Computed values

Q: What does r2SCAN give for Hf2Pt2Co2ZnGa in P-4m2 (at 6 GPa) (remark: doubtful: it relaxed to a cell whose proportions differ from the given one's by over 8%)?
A: The calculated electronic band gap is 0.00 eV.

Q: What does HSE06 give for Ag9Al5Cd in R3?
A: The calculated electronic band gap is 0.00 eV.

Q: What does MVS give for kyanite (Al2SiO5)?
A: The calculated electronic band gap is 6.99 eV.
Experiment gives Al2SiO5 (P-1) a band gap of 9.4 eV (kyanite, 300 K, normal-incidence specular reflectance).

Q: What does r2SCAN give for BaGd2Se3 in P-3m1, No. 164 (remark: not the ground state)?
A: The calculated electronic band gap is 0.00 eV.

Task: estimate the BEEF-vdW result for BaCa2Sn in Cmcm, No. 63 (-0.8% equibiaxial strain in (001)).
Answer: calculated electronic band gap 0.00 eV

Task: estimate the HSEsol+SOC result for PbSnZnSe3 in I4mm, No. 107.
Answer: calculated electronic band gap 0.00 eV

Q: What does HSE06 give for ordered TaSnS3.5Se0.5 in P3m1, No. 156 (+1.5% shear, axes [11-20] and [1-100])?
A: The calculated electronic band gap is 0.00 eV.

Task: estimate the r2SCAN result for Ba2PtCuZn6 in Fm-3m, No. 225.
Answer: calculated electronic band gap 0.00 eV

Task: estimate the TPSSh result for Mg6Te5Se in C2/m, No. 12 (-3.6% [010] uniaxial strain).
Answer: calculated electronic band gap 1.02 eV

Task: estimate the GW (G0W0 from PBE) result for cubic Li2S.
Answer: calculated electronic band gap 5.09 eV

Task: estimate the PBEsol+DMFT result for VPd4Au3 in Fmmm, No. 69 (-3% equibiaxial strain in (001)).
Answer: calculated electronic band gap 0.00 eV

Q: What does HSE06 give for Mo5Ni2 in C2/m, No. 12 (under 3 GPa pressure)?
A: The calculated electronic band gap is 0.00 eV.

Task: estimate the HSE12s result for Mg8Pt4Pd2ZnAu in P2/m, No. 10.
Answer: calculated electronic band gap 0.00 eV

Q: What does r²SCAN+rVV10 give for CrGa in Fd-3m, No. 227?
A: The calculated electronic band gap is 0.00 eV.

Task: estimate the PBEsol+D3 result for Rb2LiAuH6 in I4/mmm, No. 139 (-1% [100] uniaxial strain).
Answer: calculated electronic band gap 2.48 eV

Q: What does r²SCAN+D3(BJ) give for GaBPAs in R3m?
A: The calculated electronic band gap is 0.22 eV.

Q: What does r2SCAN give for VMo3S7Se in Cm (-3% uniaxial strain along [001])?
A: The calculated electronic band gap is 0.00 eV.

Task: estimate the OFR2 result for Bi3S4 in R-3m.
Answer: calculated electronic band gap 0.00 eV

Q: What does r2SCAN give for RhAu4 in Immm, No. 71?
A: The calculated electronic band gap is 0.00 eV.

Task: estimate the PBEsol+D3 result for ordered Cd0.25Zn0.75O in R-3m, No. 166 (+2% equibiaxial strain in (0001)).
Answer: calculated electronic band gap 0.28 eV
Experimentally, Cd0.25Zn0.75O (alloy, P63mc) has a band gap of 2.46 eV (film, near-band-edge luminescence).

Q: What does PBEsol give for ordered Li2Si0.5Ge0.5S3 in Cm, No. 8 (-1.5% equibiaxial strain in (001))?
A: The calculated electronic band gap is 1.28 eV.

Task: estimate the evGW0@r²SCAN result for ordered Ba0.5Sr0.5AgTeF in P4mm, No. 99.
Answer: calculated electronic band gap 2.65 eV

Task: estimate the PBEsol+D4 result for CmS2 in P21/m (+1.6% uniaxial strain along [001], other dimensions held).
Answer: calculated electronic band gap 0.00 eV

Task: estimate the OFR2 result for Os4O5 in Cmcm, No. 63.
Answer: calculated electronic band gap 0.00 eV